First-principles data

K2CoO2F (space group P-3m1) | r²SCAN | ΔEf: -1.81 eV atom⁻¹
potassium tungsten oxide K2WO4 (space group I-42m) | HSE06 | ΔEf: -2.17 eV atom⁻¹ [experiment: K2WO4 (C2/m): formation enthalpy = -1582 kJ/mol (298.15 K, assessed thermochemical value)]
titanium platinum ruthenium silicide Ti2PtRuSi2 (space group Pmn21) | r²SCAN | ΔEf: -0.97 eV atom⁻¹
GaAl5NAs5 (space group P3m1) | r²SCAN | ΔEf: -0.53 eV atom⁻¹
silver indium selenide AgIn5Se8 (space group P-42m) | PET-MAD-S 1.6 (machine-learned potential) | ΔEf: -0.65 eV atom⁻¹
cesium aluminum telluride CsAlTe2 (space group C2/c) | LDA | ΔEf: -0.86 eV atom⁻¹
intermetallic NiCo4Pd (space group P2/m) | r²SCAN | ΔEf: 0.04 eV atom⁻¹
hafnium titanium germanide Hf3TiGe2 (space group Fmm2) | GGA-PBEsol | ΔEf: -0.68 eV atom⁻¹
SrSiAs2 (space group I-42d) | TM | ΔEf: -0.66 eV atom⁻¹
LiBaSrO6I (space group R3) | SCAN+rVV10 (remark: doubtful: it includes the strain energy of another functional's geometry) | ΔEf: -2.20 eV atom⁻¹
intermetallic Lu5Co4Cu (space group P4/mmm) | HSE06 (remark: doubtful) | ΔEf: -0.36 eV atom⁻¹
rubidium silver silicide RbAgSi2 (space group P4/mmm) | r²SCAN | ΔEf: 0.51 eV atom⁻¹
tungsten silicide WSi (space group P213) | rev-vdW-DF2 | ΔEf: -0.11 eV atom⁻¹
magnesium zinc oxide MgZnO2 (space group R-3m) | WC (remark: doubtful: it includes the strain energy of another functional's geometry) | ΔEf: -2.07 eV atom⁻¹
Pt5Ag (space group P4/mmm) | HSE06 | ΔEf: 0.00 eV atom⁻¹
indium aluminum nitride In5AlN6 (space group P3m1) | r2SCAN+SOC | ΔEf: -0.28 eV atom⁻¹
Ca2Cu2AsSb (space group P-6m2) | HSE06 | ΔEf: -0.85 eV atom⁻¹
vanadium hydride V2H (space group C2/m) | r²SCAN | ΔEf: -0.18 eV atom⁻¹
CaB2O4 (space group Cccm) | GGA-PBEsol | ΔEf: -2.71 eV atom⁻¹ [experiment: CaB2O4 (Pbcn): formation enthalpy = -2030.9 kJ/mol, or -3.007 eV/atom (single crystal, 298 K)]
Cs2TeO3 (space group P321) | GGA-PBEsol | ΔEf: -1.52 eV atom⁻¹
intermetallic Pd3AuInSn (space group P3m1) | LDA (remark: doubtful: it includes the strain energy of another functional's geometry) | ΔEf: -0.46 eV atom⁻¹
intermetallic TaZn (space group P4/mmm) | PET-MAD-S 1.6 (machine-learned potential) | ΔEf: -0.06 eV atom⁻¹
Lu2CN2O2 (space group P63/mmc) | revTPSS (remark: doubtful: it includes the strain energy of another functional's geometry) | ΔEf: -2.24 eV atom⁻¹
half-Heusler LiCdAs (space group F-43m) | PET-OMAD-S (machine-learned potential) | ΔEf: -0.47 eV atom⁻¹
Cs2RuZnC6N6 (space group Fm-3m) | HSE06 | ΔEf: -0.24 eV atom⁻¹
tantalum carbide Ta3C2 (space group P-3m1) | GGA-PBEsol | ΔEf: -0.61 eV atom⁻¹
intermetallic TaZr3 (space group Pmm2) | GGA-PBEsol | ΔEf: 0.13 eV atom⁻¹
magnesium gallium nitride Mg6Ga2N (space group Fm-3m) | optPBE-vdW | ΔEf: -0.31 eV atom⁻¹
Zn4GeSe5 (space group I4) | LDA | ΔEf: -0.41 eV atom⁻¹
Mg4GeSe5 (space group I4/m) | GGA-PBEsol | ΔEf: -1.05 eV atom⁻¹
AgCu2AsSe4 (space group I-42m) | HSE06 | ΔEf: -0.22 eV atom⁻¹
K2HfCl4Br2 (space group I4/m) | r2SCAN+D3(BJ)-ATM | ΔEf: -2.22 eV atom⁻¹